DFT results

| Formula | Space group | measured | Method | Result |
|---|---|---|---|---|
| C15 LuRh2 | Fd-3m | volume 16.58 Å³/atom (diffraction) | DFT-LDA | atomic volume 16.2 Å³ per atom |
| cubic double perovskite Sr2AlNbO6 | - | - | GGA-PBEsol | high-frequency dielectric constant 4.64 |
| NbFeSb | F-43m | - | vdW-DF2 | total magnetic moment per atom 0.00 μB/atom |
| cyanospinel K2Zn(CN)4 | - | formation enthalpy -100 kJ/mol (298 K) | GGA-PBEsol | formation energy -0.08 eV per atom |